Simulation summary

crystal; symmetry; system; method; remark; result; experiment
TlAlAs₂; P4/mmm, No. 123; under 1.5 GPa pressure; PBE+D3(BJ); -; atomic volume 21 Å3/atom; -
ScSbSe2Te; P2/m; -; PBE+D3(BJ); doubtful: the gap is so narrow that the bands may be inverted; electron band mass 0.38 mₑ; -
cesium thallium trichloride; Fm-3m, No. 225; -; GLLB-SC; -; calculated band-gap energy 1.8 eV; CsTlCl3 (perovskite): optical gap 2.5 eV (approximate)
Hf₂SSe₂Te; P3m1, No. 156; -2.4% biaxial strain parallel to (0001); LDA; -; electronic DOS in a window of about ±0.2 eV centered on the Fermi energy 0.231 states/eV per atom; -
YAlTaNbO₈; P2, No. 3; -; HSEsol; -; calculated band-gap energy 4.9 eV; -
YGa₃O₆; R3, No. 146; -1% biaxial strain parallel to (0001); r²SCAN+D3(BJ)-ATM; -; electron band mass 0.31 mₑ; -
h-ScN; P63/mmc; -; PBEsol; doubtful; "⟨ε_∞⟩ 8.354; polarization-averaged long-wavelength refractive index 2.890"; ScN (Fm-3m): electronic permittivity 8.3 (film, spectroscopic ellipsometry), refractive index 2.46
Mg₃Zn₅O₈; P3m1, No. 156; P3m1-type order, 25% pairs of dissimilar atoms; PBE+D3(BJ); -; calculated band-gap energy 1.3 eV; -
gamma-Y2Si2O7; P21/c; -2.25% biaxial strain in the (001) plane; HSE06@PBE; -; calculated band-gap energy 6.8 eV; -
α-Ti; P63/mmc; +1.6% biaxial strain in the (0001) plane; revTPSS; -; "electronic DOS in a window of about ±0.2 eV centered on the Fermi energy 1.019 states/eV per atom; E_strain 4.426 meV per atom; ⟨σ_∥⟩ (tension positive) 3.327 GPa"; -
GeCuPF; P4/mmm, No. 123; using the SnCuPF cell parameters; PBEsol; -; Θ_D (elastic) 338.0 K; -
In₂SeS; P3m1, No. 156; -; PBE+D3(BJ); -; E_f -0.5 eV atom⁻¹; -
Mn₂IrCu; Pmmm, No. 47; [100] axis strained uniaxially by +2.4%; PET-OMat-S (machine-learned potential); -; atomic volume 13 Å3/atom; -
In₂AlSb₃; I-4m2, No. 119; -; PBE; -; K_0 40 GPa; -
CuAu-ordered GaAlN₂; -; -; PET-MAD-S 1.6 (machine-learned potential); -; E_f -1.2 eV atom⁻¹; -
tetragonal perovskite barium titanate; -; +2.4% biaxial strain parallel to (100); PET-OMAD-S (machine-learned potential); -; atomic volume 13 Å3/atom; unstrained BaTiO3 (P4mm): volume 12.86 Å³/atom (diffraction)